Calculated properties

crystal; space group; method; result; experiment
MoYO3; Pnma, #62; DFT-r2SCAN; "mass density 6.37 g/cc; formation energy ΔE_cp relative to the most competing phases 148 meV per atom; energy of cohesion 6.46 eV per atom"; -
orthorhombic MnYO3; -; DFT-r2SCAN; "maximum local magnetic moment 3.23 μB; spontaneous magnetization 0.00 T; energy change from FM to the most stable non-FM ordering -6 meV per magnetic atom"; "ordered moment = 3.89 μB (for Mn, 1.7 K, neutron powder diffraction); MnYO3 (hexagonal, P63cm): saturation moment per atom = 0.04 μB (in a saturating field, average per Mn over oxygen-deficient strained film on Al2O3 with coexisting ferromagnetic and antiferromagnetic regions, SQUID magnetometry)"